{"compound": "BaGa2H2", "space_group": "P-3m1, #164", "method": "DFT (PBEsol)", "remark": "without LO-TO splitting", "highest phonon wavenumber at q = 0 (without LO–TO splitting) [cm^-1]": 1397}
{"compound": "Ga8Te2Se5S", "space_group": "P3m1, #156", "method": "PET-MAD-S 1.6+D3(BJ) (machine-learned potential)", "remark": "without LO-TO splitting", "highest phonon wavenumber at q = 0 (without LO–TO splitting) [cm^-1]": 316}
{"compound": "BAlAsSb", "space_group": "Pmm2", "method": "DFT-LDA", "remark": "without LO-TO splitting", "highest phonon wavenumber at q = 0 (without LO–TO splitting) [cm^-1]": 568}
{"compound": "Al2Ag3In3", "space_group": "P-6m2, #187", "method": "PET-MAD-S 1.6 (machine-learned potential)", "remark": "without LO-TO splitting", "highest phonon wavenumber at q = 0 (without LO–TO splitting) [cm^-1]": 232}
{"compound": "Sb2Te3", "space_group": "R-3m", "system": "-1% biaxial strain in the (0001) plane", "lab value": "unstrained Sb2Te3 (rhombohedral, R-3m): highest zone-centre phonon 165 cm⁻¹ (Raman spectroscopy)", "method": "CHGNet 0.3.0+D3(BJ) (machine-learned potential)", "remark": "without LO-TO splitting", "highest phonon wavenumber at q = 0 (without LO–TO splitting) [cm^-1]": 127}
{"compound": "InAg7O4", "space_group": "P2/m, #10", "method": "SevenNet-l3i5 (machine-learned potential)", "remark": "without LO-TO splitting", "highest phonon wavenumber at q = 0 (without LO–TO splitting) [cm^-1]": 493}
{"compound": "Pb2SSe", "space_group": "R-3m, #166", "system": "external pressure of 0.5 GPa", "method": "PET-OMat-S (machine-learned potential)", "remark": "without LO-TO splitting", "highest phonon wavenumber at q = 0 (without LO–TO splitting) [cm^-1]": 185}
{"compound": "zinc-blende GaAs", "system": "under uniaxial strain of -3% in the [111] direction", "lab value": "unstrained GaAs (F-43m): highest zone-centre phonon 269.1 cm⁻¹ (polycrystal, 295 K, micro-Raman)", "method": "revPBE", "remark": "without LO-TO splitting", "highest phonon wavenumber at q = 0 (without LO–TO splitting) [cm^-1]": 264}
{"compound": "NbSn2S6", "space_group": "P-3m1, #164", "system": "external pressure of 6 GPa", "method": "DFT-LDA", "remark": "without LO-TO splitting", "highest phonon wavenumber at q = 0 (without LO–TO splitting) [cm^-1]": 392}
{"compound": "GaP", "space_group": "R-3m, #166", "system": "external pressure of 4 GPa", "lab value": "GaP (F-43m) at ambient pressure: highest zone-centre phonon 364.8 cm⁻¹ (far-infrared ellipsometry)", "method": "DFT-LDA", "remark": "without LO-TO splitting", "highest phonon wavenumber at q = 0 (without LO–TO splitting) [cm^-1]": 486}
{"compound": "MgZn2O3", "space_group": "P-3m1, #164", "system": "external pressure of 3 GPa", "method": "DFT (PBE)", "remark": "without LO-TO splitting", "highest phonon wavenumber at q = 0 (without LO–TO splitting) [cm^-1]": 554}
{"compound": "MnFe", "space_group": "Pm-3m, #221", "method": "DFT-LDA", "remark": "without LO-TO splitting", "highest phonon wavenumber at q = 0 (without LO–TO splitting) [cm^-1]": 243}
{"compound": "B4P2AsSb", "space_group": "Pmm2, #25", "system": "under uniaxial strain of +1% in the [001] direction", "method": "DFT (PBEsol)", "remark": "without LO-TO splitting", "highest phonon wavenumber at q = 0 (without LO–TO splitting) [cm^-1]": 729}
{"compound": "In4P2AsSb", "space_group": "R3m, #160", "method": "MACE-MPA-0 (machine-learned potential)", "remark": "without LO-TO splitting", "highest phonon wavenumber at q = 0 (without LO–TO splitting) [cm^-1]": 304}
{"compound": "ZrSiN2", "space_group": "Pmmn, #59", "method": "PET-OMat-S (machine-learned potential)", "remark": "without LO-TO splitting", "highest phonon wavenumber at q = 0 (without LO–TO splitting) [cm^-1]": 734}
{"compound": "GeSe", "system": "2D sheet", "method": "DFT (PBE)", "remark": "without LO-TO splitting", "highest phonon wavenumber at q = 0 (without LO–TO splitting) [cm^-1]": 237}
{"compound": "Zn2SSe", "space_group": "P3m1", "method": "PET-MAD-S 1.6 (machine-learned potential)", "remark": "without LO-TO splitting", "highest phonon wavenumber at q = 0 (without LO–TO splitting) [cm^-1]": 294}
{"compound": "Ca2CuNiO6", "space_group": "P4/mmm, #123", "method": "SevenNet-l3i5 (machine-learned potential)", "remark": "without LO-TO splitting", "highest phonon wavenumber at q = 0 (without LO–TO splitting) [cm^-1]": 553}
{"compound": "TiTaNb2N4", "space_group": "P3m1, #156", "method": "PET-MAD-S 1.6 (machine-learned potential)", "remark": "without LO-TO splitting", "highest phonon wavenumber at q = 0 (without LO–TO splitting) [cm^-1]": 688}
{"compound": "Sr2PbSnO6", "space_group": "Fm-3m", "method": "DFT (PBEsol)", "remark": "without LO-TO splitting", "highest phonon wavenumber at q = 0 (without LO–TO splitting) [cm^-1]": 771}
{"compound": "Cd2SeTe", "space_group": "R3m, #160", "system": "-1% (0001) biaxial strain", "method": "DFT (PBE)", "remark": "without LO-TO splitting", "highest phonon wavenumber at q = 0 (without LO–TO splitting) [cm^-1]": 164}
{"compound": "SrBaHf2O6", "space_group": "P4/mmm", "system": "+0.8% biaxial strain in the (110) plane", "method": "DFT (PBE)", "remark": "without LO-TO splitting", "highest phonon wavenumber at q = 0 (without LO–TO splitting) [cm^-1]": 724}
{"compound": "Na4Br3Cl", "space_group": "Pm-3m, #221", "system": "external pressure of 2 GPa", "method": "DFT (PBEsol)", "remark": "without LO-TO splitting", "highest phonon wavenumber at q = 0 (without LO–TO splitting) [cm^-1]": 195}
{"compound": "Pt2GeSi", "space_group": "Pmma, #51", "method": "PET-OMat-S (machine-learned potential)", "remark": "without LO-TO splitting", "highest phonon wavenumber at q = 0 (without LO–TO splitting) [cm^-1]": 331}
{"compound": "MnTe", "space_group": "P6_3/mmc, #194", "lab value": "MnTe (F-43m): highest zone-centre phonon 190 cm⁻¹ (film, 17 K, Raman scattering)", "method": "DFT-LDA", "remark": "without LO-TO splitting", "highest phonon wavenumber at q = 0 (without LO–TO splitting) [cm^-1]": 224}
{"compound": "CoNiSi4", "space_group": "P4/mmm, #123", "system": "external pressure of 1.5 GPa", "method": "GFN1-xTB (tight binding)", "remark": "without LO-TO splitting", "highest phonon wavenumber at q = 0 (without LO–TO splitting) [cm^-1]": 363}
{"compound": "In2GaN3", "space_group": "P-3m1, #164", "method": "PET-OMAD-S (machine-learned potential)", "remark": "without LO-TO splitting", "highest phonon wavenumber at q = 0 (without LO–TO splitting) [cm^-1]": 540}
{"compound": "GeS2", "system": "2D sheet", "method": "SevenNet-l3i5 (machine-learned potential)", "remark": "without LO-TO splitting", "highest phonon wavenumber at q = 0 (without LO–TO splitting) [cm^-1]": 411}
{"compound": "HfSSe", "space_group": "P21/m", "system": "+0.8% uniaxial strain along [001]", "method": "SevenNet-l3i5+D3(BJ) (machine-learned potential)", "remark": "without LO-TO splitting", "highest phonon wavenumber at q = 0 (without LO–TO splitting) [cm^-1]": 314}
{"compound": "CsCl-type LuMg", "method": "vdW-DF-cx", "remark": "without LO-TO splitting", "highest phonon wavenumber at q = 0 (without LO–TO splitting) [cm^-1]": 234}
{"compound": "Te-I", "system": "+2.4% (0001) biaxial strain", "lab value": "unstrained Te (crystalline tellurium (helical chains), P3121): highest zone-centre phonon 144 cm⁻¹ (Raman spectroscopy)", "method": "PBE+D3(BJ)", "remark": "without LO-TO splitting", "highest phonon wavenumber at q = 0 (without LO–TO splitting) [cm^-1]": 129}
{"compound": "LuScSi2O7", "space_group": "C2, #5", "method": "DFT (PBE)", "remark": "without LO-TO splitting", "highest phonon wavenumber at q = 0 (without LO–TO splitting) [cm^-1]": 1061}